First-principles data

Within PBEsol, tetragonal iron trialuminide (P4$_{2}$/mnm) is found to have a mean linear thermal expansion at 300 K in the full quasi-harmonic approximation by PBEsol of 7.4 10⁻⁶/K and a share of the other modes' expansion at 300 K that stiffening modes cancel, by PBEsol of 4 %. When FeAl3 (C2/m) is measured, the linear thermal expansion coefficient is 15.2 10⁻⁶/K (300 to 900 K). hexagonal MnFe$_{2}$Co$_{3}$ intermetallic (P-62m) was studied in r²SCAN, where its formation energy equals 0.14 eV/atom. LuBiO4 (I41/a) was studied in HSE06+D3, where its magnetic moment equals 0.00 μB/atom. orthorhombic strontium metaborate (Pbcn) was studied in r²SCAN, where its magnetic moment equals 0.00 μB/atom. monoclinic iron platinum germanide FePtGe$_{2}$ (C2/m) was studied in r²SCAN, where its density equals 10.69 g/cm³, its cohesive energy equals 4.70 eV/atom and its states at Fermi level equals 0.466 per eV per atom. Within r²SCAN, CsCd4Bi3 (P4/mmm) (no spin) is found to have a density of 7.31 g/cm³, a cohesive energy of 1.67 eV/atom and a states at Fermi level of 0.101 per eV per atom. Within r2SCAN+rVV10, orthorhombic silver tetrachloropalladate (Cmce) is found to have a volume of 22.8 Å³/atom. Measurements on it find a volume of 23.43 Å³/atom (diffraction). KNi2Co2Se4 (I-4m2) was studied in r2SCAN+rVV10, where its largest atomic moment equals 2.03 μB, its magnetisation equals 0.00 T, its size of the spin polarisation at Fermi level equals 0.0 % and its lead of parallel spins over the best other order equals -5.9 meV per magnetic atom. Within G₀W₀@r2SCAN, alpha-lanthanum sulfide (start: r²SCAN) is found to have an excess of the least direct gap over the band gap by G0W0 from r2SCAN of 0.00 eV. Within r²SCAN, monoclinic lithium manganese fluoride Li$_{2}$MnF$_{5}$ (C2/c) is found to have a calculated least direct gap of 1.78 eV. Rb2NaLaP2 (Ibam) was studied in r²SCAN, where its magnetic moment equals 0.00 μB/atom. orthorhombic AgFe$_{2}$OF$_{5}$ (Imm2) was studied in r2SCAN+U, where its calculated band gap equals 2.22 eV. monoclinic Ni$_{2}$(PO$_{4}$)F (C2/m) was studied in r2SCAN+U, where its volume equals 11.9 Å³/atom. tetragonal ZnTeO$_{4}$ (I-4) was studied in r²SCAN, where its volume equals 19.6 Å³/atom. tetragonal Co$_{2}$Pd$_{2}$Pt intermetallic (I4/mmm) was studied in r²SCAN, where its density equals 12.86 g/cm³, its energy above competing phases equals 14 meV/atom, its cohesive energy equals 4.73 eV/atom and its states at Fermi level equals 0.68 per eV per atom. Within r2SCAN+rVV10, LiBaSrPt3 (R3m) is found to have a magnetic moment of 0.00 μB/atom.